Simulation summary

We ran r²SCAN on hexagonal intermetallic RhPtZn3Sn2 (P63/mmc) and found that its ratio of the second-greatest to the greatest of the three principal plasma energies is 1, its share of sunlight that a flat surface absorbs is 38 %, its transmittance of daylight through a film 10 nm thick is 31 %, its plasmonic quality −ε1/ε2 at 800 nm is 0.56, its reflectance at 800 nm is 59 % and its contrast of the reflectance between polarisations at 800 nm is 27 points.
When the (010) face of monoclinic Ca2Ta2O7 (calcium pyrotantalate) (C2/m) is calculated with r²SCAN, the surface energy is 0.86 J/m².
When the (131) surface of CClF3 (Cmc21) is calculated with r2SCAN+rVV10, the surface energy is 0.10 J/m².
When the (100) face of orthorhombic Sr2Y2O5 (strontium yttrium oxide) (Cmce) is calculated with r²SCAN, the surface energy is 1.01 J/m².
We ran isotropic Eliashberg theory in r2SCAN on hexagonal Ba3Al2Ge3 (barium aluminum germanide) (P-62m) (spin-orbit: if heavy) and found that its superconducting temperature by isotropic Eliashberg theory in r2SCAN, with any correction for spin-orbit coupling is 0.1 K.
When hexagonal NaBa3Ru2O9 (sodium barium ruthenium oxide) (P63/mmc) is calculated with r2SCAN+DMFT at 600 K with no U on the anions, paramagnetic, the energy of the lowest plasmon by DMFT, for the best-conducting or the mean polarisation is 1.39 eV.
We ran r²SCAN on tetragonal Ti2Si (titanium silicide) (I4/mcm) and found that its ratio of the second-greatest to the greatest of the three principal plasma energies is 0.64, its share of sunlight that a flat surface absorbs is 44 %, its transmittance of daylight through a film 10 nm thick is 24 %, its plasmonic quality −ε1/ε2 at 633 nm is 0.00, its reflectance at 633 nm is 54 % and its contrast of the reflectance between polarisations at 633 nm is 3 points.
When trigonal ordered Ga0.5Al0.5N (P3m1) is calculated with r²SCAN, the density is 4.75 g/cm³, the energy above competing phases is 9 meV/atom and the cohesive energy is 5.13 eV/atom.
We ran AMSET (r2SCAN's bands fitted to HSE06's, with spin-orbit coupling) on monoclinic AgCdGaTe3 (silver cadmium gallium telluride) (Cc) (temperature: 300, bands: hse06, carriers: electrons, doping: 19) and found that its Seebeck coefficient with 10¹⁹ electrons per cm³ at 300 K by AMSET is -75 μV/K, its peak power factor with electrons at 300 K by AMSET is 8.1 μW/(cm K²), its peak power factor with electrons at 300 K by AMSET along the best axis is 8.8 μW/(cm K²), its ratio of the best axis's peak power factor with electrons at 300 K by AMSET to the worst axis's at that doping is 1.2 and its peak figure of merit with electrons at 300 K for an assumed lattice is 0.20.
We ran r²SCAN on orthorhombic intermetallic Sc6Co2Ru (Immm) and found that its density is 4.80 g/cm³, its energy above competing phases is 56 meV/atom, its cohesive energy is 4.68 eV/atom and its states at Fermi level is 0.57 per eV per atom.
We ran r²SCAN on tetragonal intermetallic MnNi3Ga (I4/m) and found that its largest atomic moment is 3.53 μB, its magnetisation is 0.93 T, its size of the spin polarisation at Fermi level is 17 % and its lead of parallel spins over the best other order is 56.1 meV per magnetic atom.
We ran Boltzmann equation in the hybrid HSE06, with Fe's mass set to 300 on tetragonal FeGa3 (iron trigallide) (P42/mnm) (temperature: 300, mass of: Fe, mass: 300.0) and found that its share of the lattice thermal conductivity that is tunnelling between modes at 300 K by the Boltzmann equation in HSE06, with one element's mass changed is 3.77 %, its share of the heat-carrying phonons' scattering that is by four-phonon collisions at 300 K by the Boltzmann equation in HSE06, with one element's mass changed is 3.5 %, its free path beyond which half of the heat is carried at 300 K by the Boltzmann equation in HSE06, with one element's mass changed is 53.4 nm, its lattice thermal conductivity along a at 300 K by the Boltzmann equation in HSE06, with one element's mass changed is 5.96 W/(m K), its lattice thermal conductivity along b at 300 K by the Boltzmann equation in HSE06, with one element's mass changed is 5.96 W/(m K) and its lattice thermal conductivity along c at 300 K by the Boltzmann equation in HSE06, with one element's mass changed is 4.89 W/(m K).
When tetragonal intermetallic Zr4Tc (I4/m) is calculated with r²SCAN, the magnetic moment is 0.00 μB per atom.
We ran r²SCAN on the (3-2-12) surface of LiCu6 (R-3) and found that its surface energy is 1.48 J/m².
As measured, HoRu2Si2 (I4/mmm) has a volume of 16.37 Å³/atom (diffraction). We ran r²SCAN on tetragonal HoRu2Si2 (holmium ruthenium silicide) (I4/mmm) and found that its volume is 16.4 Å³ per atom.
We ran r²SCAN on the (0001) face of rhombohedral SrRh12B6 (strontium rhodium boride) (R-3m) and found that its surface energy is 1.98 J/m².
We ran HSE06 on tetragonal CuMg2AlTe4 (copper magnesium aluminum telluride) (I-42m) and found that its calculated least direct gap is 2.50 eV and its calculated band gap with spin-orbit coupling is 2.28 eV.
When hexagonal CsDyS2 (cesium dysprosium sulfide) (P63/mmc) is calculated with GW (G₀W₀@r2SCAN) (remark: 4f levels left out), the calculated band gap is 3.87 eV.
We ran r2SCAN+rVV10 on Nd4CS2 (Cmmm) (remark: 4f moments left out; the magnetic order is undecided) and found that its magnetic moment is 0.09 μB per atom.
When chalcopyrite BCuS2 is calculated with HSE06, the magnetic moment is 0.00 μB per atom.
When Be(OH)2 (P212121) is calculated with r²SCAN, the electrons' distance to the next band at their edge is 3.12 eV, the holes' least distance to the next band, among the states near their edge is 0.00 eV, the hole mass in the lightest direction is 3.04 mₑ, the hole mass in the heaviest direction is 5.58 mₑ, the distance from the holes' edge to the other spin's is 0.00 eV and the holes' distance to the next band at their edge is 0.05 eV.
When monoclinic Na3BiMg2O6 (sodium bismuth magnesium oxide) (C2/m) is calculated with HSE06, the calculated band gap is 3.62 eV.
We ran r²SCAN on orthorhombic intermetallic TaNb2Al (Cmmm) and found that its shear modulus is 60 GPa and its Young's modulus is 161 GPa.
When the (110) face of tetragonal intermetallic LaZnGa3 (I4mm) is calculated with r²SCAN, the work function is 3.68 eV.